Computed values

[GGA-PBEsol] CsCaSbCl6 (P312, No. 149): Debye temperature from elastic constants = 131.4 K
[GGA-PBEsol] Rh3Co13 (Cmm2, No. 35), +2% biaxial strain in the (010) plane: maximum distance from Rh to its first-shell neighbors = 2.701 angstrom, strain along the (010) plane normal = -1.301 %
[DFT-LDA] ZrTi3Se8 (R-3m): D(E) averaged from about 0.4 eV below to about 0.4 eV above EF = 0.316 states/eV per atom
[r²SCAN] Cu2PbSeTe2 (Cmc21, No. 36): computed band gap = 0.00 eV
[rev-vdW-DF2] Bi3Se4 (R-3m, No. 166), -1% uniaxial strain along [0001]: atomic volume = 29.0 Å³/atom [experimental value: unstrained Bi3Se4 (R-3m): volume = 29.67 Å³/atom (diffraction)]
[GGA-PBEsol] K2SrSb2O7 (I4/mmm): Debye temperature from elastic constants = 447.9 K
[HSEsol] HfRh4In2Si (P4/mmm), -2% biaxial strain in the (001) plane (remark: doubtful): total energy per atom referenced to zero strain = 12.19 meV atom⁻¹
[rVV10] C12H32N2O9 (C2): enthalpy of formation = -0.47 eV atom⁻¹
[r²SCAN+D3(BJ)] C36H22Br3N10 (P-1, No. 2), at 0.5 GPa: highest spin moment of any atom = 0.012 μB
[BEEF-vdW] Rb2NaMnH6 (P-3m1, No. 164): lowest Γ-point phonon frequency excluding acoustic modes (imaginary reported as negative) = 59.42 1/cm
[PET-MAD-S 1.6 (machine-learned potential)] Ba3Li3CdAu4 (Cm, No. 8): lowest Γ-point phonon frequency excluding acoustic modes (imaginary reported as negative) = 29.79 1/cm
[DFT-LDA] ordered CsTe0.75Se0.25 (Pm, No. 6) (remark: doubtful: it includes the strain energy of another functional's geometry): enthalpy of formation = -0.91 eV atom⁻¹